Computed values

Within r2SCAN+rVV10, monoclinic BaBiAuO<sub>2</sub> (P2<sub>1</sub>/m) is found to have a crystallographic density D<sub>x</sub> of 8.68 g/cc and a cohesive energy of 4.39 eV per atom.
Within r2SCAN+rVV10, CsMnI3 (P63/mmc) is found to have a largest atomic magnetic moment of 4.51 μB, a volume magnetization μ<sub>0M</sub> of 0.00 T and a ferromagnetic stabilization energy relative to the lowest competing magnetic order of -35 meV per magnetic atom. As measured, CsMnI3 (P63/mmc) has an ordered moment of 3.7 μB (powder, for Mn, neutron diffraction).
Within r2SCAN, Ti2MoAl (Fm-3m) is found to have a logarithmic average phonon frequency ω<sub>log</sub> in r2SCAN of 20.8 meV, a r2SCAN London penetration depth λ<sub>L</sub> in the clean limit of 66 nm, a clean-limit coherence length (r2SCAN) of 641 nm and a twice the first moment of the Eliashberg function α²F(ω) in r2SCAN of 255 meV².
tetragonal UOs<sub>2</sub>Be<sub>2</sub> (I4/mmm) was studied in r2SCAN, where its volume equals 14.6 Å³/atom.
Within PBE, hexagonal Lu<sub>2</sub>Hf<sub>2</sub>BS<sub>3</sub> (P6<sub>3</sub>/mmc) is found to have a magnetic moment of 0.00 μ_B/atom.
tetragonal Ce<sub>3</sub>Ni<sub>2</sub>B<sub>2</sub>N<sub>3</sub> (I4/mmm) was studied in r2SCAN, where its bulk modulus B equals 159 GPa.
Within HSE06, Ga4SiTe4 (I-4) is found to have a calculated smallest valence-to-conduction band separation at the same k-point of 1.93 eV.
Within r2SCAN, hexagonal PtBe<sub>5</sub> (P6<sub>3</sub>mc) is found to have a crystallographic density D<sub>x</sub> of 7.53 g/cc, an energy relative to competing phases of 13 meV per atom and a cohesive energy of 4.58 eV per atom.
tetragonal sodium tetrahydridoborate (P4<sub>2</sub>/nmc) was studied in r2SCAN, where its crystallographic density D<sub>x</sub> equals 1.17 g/cc and its cohesive energy equals 3.15 eV per atom. In the lab, NaBH4 (Fm-3m) shows a density of 1.1 g/cm³.
Within r2SCAN+D4, orthorhombic IrTeBr (Pmmn) is found to have a volume of 25.6 Å³/atom.
monoclinic KTl<sub>2</sub>AsCl<sub>6</sub> (C2/m) was studied in r2SCAN+rVV10, where its magnetic moment equals 0.00 μ_B/atom.
Within GLLB-SC, tetragonal TlInTe2 (I4/mcm) is found to have a calculated difference between the direct and fundamental band gaps (GLLB-SC) of 0.29 eV.
Within r2SCAN, cubic trinickel disulphide (Ni<sub>3</sub>S<sub>2</sub>) (P2<sub>1</sub>3) is found to have a volume of 13.7 Å³/atom. Measurements on Ni3S2 (R32) find a volume of 13.60 Å³/atom (diffraction).
tetragonal TaCo<sub>8</sub> (I4/mmm) (non-spin-polarized) was studied in r2SCAN, where its shear modulus of elasticity equals 146 GPa and its modulus of elasticity in tension equals 372 GPa.
monoclinic BaBOF<sub>3</sub> (P2<sub>1</sub>) was studied in PBE, where its E<sub>form</sub> equals -3.23 eV per atom.
Within PET-OMat, by heating in classical dynamics, orthorhombic U<sub>3</sub>Ir<sub>4</sub>Ge<sub>4</sub> (Immm) (temperature: 1200) is found to have an onset temperature of the first change in average crystal symmetry in MD heating runs using a universal machine-learning potential of 712 K.
tetragonal SrTiN<sub>2</sub> (P4/nmm) was studied in r2SCAN, where its crystallographic density D<sub>x</sub> equals 4.68 g/cc and its cohesive energy equals 5.62 eV per atom.
AcSn2Br7 (C2/c) was studied in r2SCAN+rVV10, where its crystallographic density D<sub>x</sub> equals 4.99 g/cc, its energy relative to competing phases equals 57 meV per atom and its cohesive energy equals 3.51 eV per atom.
cubic Nb<sub>4</sub>Ni<sub>2</sub>C (Fd-3m) was studied in r2SCAN+rVV10, where its E<sub>form</sub> equals -0.40 eV per atom.
monoclinic Li<sub>3</sub>Al<sub>2</sub>H<sub>8</sub>(BH<sub>4</sub>) (P2<sub>1</sub>/c) was studied in r2SCAN, where its calculated smallest valence-to-conduction band separation at the same k-point equals 5.37 eV.
Bi2SeSF2 (P4/nmm) was studied in HSE06+D3, where its magnetic moment equals 0.00 μ_B/atom.
rhombohedral double perovskite lanthanum nickel manganese oxide was studied in r2SCAN+U, where its CBM effective mass equals 1.29 m_0.
Within r2SCAN+U, monoclinic Sr<sub>2</sub>FeRhO<sub>6</sub> (C2/m) is found to have a magnetic moment of 0.70 μ_B/atom.
orthorhombic CsThBrCl<sub>4</sub> (Pnma) was studied in r2SCAN, where its magnetic moment equals 0.00 μ_B/atom.